Simulation summary

* rhombohedral CaYSeS (R3m, No. 160): GGA-PBEsol volume per atom 22.4 Å³ per atom
* orthorhombic Pd6Ag5Bi (Cmmm, No. 65): PET-OMat-S (machine-learned potential) volume per atom 17.1 Å³ per atom
* orthorhombic ordered W0.5Mo0.5Ge0.5Si1.5 (Cmcm, No. 63): r2SCAN+D3(BJ)+SOC volume per atom 13.6 Å³ per atom
* trigonal Hf2CN4 (P-3m1, No. 164): r²SCAN volume per atom 12.3 Å³ per atom
* monoclinic Ge2Bi3SbSe8 (Pm, No. 6): rev-vdW-DF2 volume per atom 27.0 Å³ per atom
* monoclinic ordered NbTe1.5Se1.5 (Pm, No. 6): rev-vdW-DF2 volume per atom 24.3 Å³ per atom
* Cu2MoSe4 (P-42m): DFT-LDA volume per atom 22.4 Å³ per atom
* tetragonal Au5Ni4 (I4/mmm, No. 139): SevenNet-0 (machine-learned potential) (remark: doubtful: it relaxed to a cell whose proportions differ from the given one's by over 8%) volume per atom 14.9 Å³ per atom
* hexagonal Sc2Ni3Zn (P6_3/mmc, No. 194): PET-OMat-S (machine-learned potential) volume per atom 14.4 Å³ per atom
* tetragonal MoCoGa (I4mm, No. 107): GGA-PBEsol volume per atom 12.8 Å³ per atom
* InAl2Ga3PAs5 (Cm): GGA-PBEsol volume per atom 23.2 Å³ per atom
* triclinic RuPt5Ag4Cu4 (P1, No. 1): HSE volume per atom 14.9 Å³ per atom
* tetragonal TiTaNbRu3 (P4mm, No. 99): PET-MAD-S 1.6 (machine-learned potential) volume per atom 15.5 Å³ per atom
* monoclinic Pb7Ge5O16 (Pm, No. 6): MACE-MPA-0 (machine-learned potential) (remark: doubtful: it relaxed to a cell whose proportions differ from the given one's by over 8%) volume per atom 18.2 Å³ per atom
* clinopyroxene CaFeGe2O6: PET-OMat-S (machine-learned potential) volume per atom 12.7 Å³ per atom
* triclinic Ta10CuPd (P-1, No. 2): GGA-PBEsol volume per atom 17.0 Å³ per atom
* tetragonal Nb4C5 (I4/m, No. 87): PET-OMat-S (machine-learned potential) volume per atom 12.3 Å³ per atom
* tetragonal Nb3W2Mo (P4/mmm, No. 123): MACE-MPA-0 (machine-learned potential) volume per atom 17.0 Å³ per atom
* Fe5Si3 (Im-3m): r²SCAN volume per atom 10.5 Å³ per atom; vs experiment: Fe5Si3 (P63/mcm): volume 11.58 Å³/atom (diffraction)
* Ir2PdSi2 (P4/mbm): SevenNet-0 (machine-learned potential) volume per atom 14.1 Å³ per atom
* Ti5S4 (I4/m): r²SCAN volume per atom 16.5 Å³ per atom
* Sc6SiS5 (C2/m): GGA-PBEsol volume per atom 17.5 Å³ per atom
* Mg2HfTiO6 (R3): r²SCAN volume per atom 10.7 Å³ per atom
* orthorhombic MgGeAsP (I2_12_12_1, No. 24): GGA-PBEsol volume per atom 23.3 Å³ per atom
* triclinic ordered FeSi4As1.5P2.5 (P1, No. 1): GGA-PBEsol volume per atom 16.3 Å³ per atom
* HfZrSeTe3 (Cm): rVV10 volume per atom 30.2 Å³ per atom
* orthorhombic TeSeO4 (Pmc2_1, No. 26): rev-vdW-DF2 volume per atom 14.6 Å³ per atom; vs experiment: TeSeO4 (P1): volume 15.14 Å³/atom (diffraction)
* perovskite NaOsO3: MACE-MPA-0 (machine-learned potential) volume per atom 11.1 Å³ per atom
* rhombohedral Au4InGa2 (R-3m, No. 166): GGA-PBEsol volume per atom 20.0 Å³ per atom
* orthorhombic MgGa2GeN4 (Pmm2, No. 25): GGA-PBEsol volume per atom 11.6 Å³ per atom
* tetragonal Hf2TiSi2 (P4/mbm, No. 127): r²SCAN volume per atom 17.1 Å³ per atom
* cubic La2IrPd (Fm-3m, No. 225): GGA-PBEsol volume per atom 22.7 Å³ per atom